Benchmark for C3H3Br2Cu2N3 (P63mc)

### Volume
| source | value | notes |
|---|---|---|
| measured | 14.46 Å³/atom | 150 K, diffraction |
| r2SCAN+rVV10 | 13.87 Å³/atom | calculated |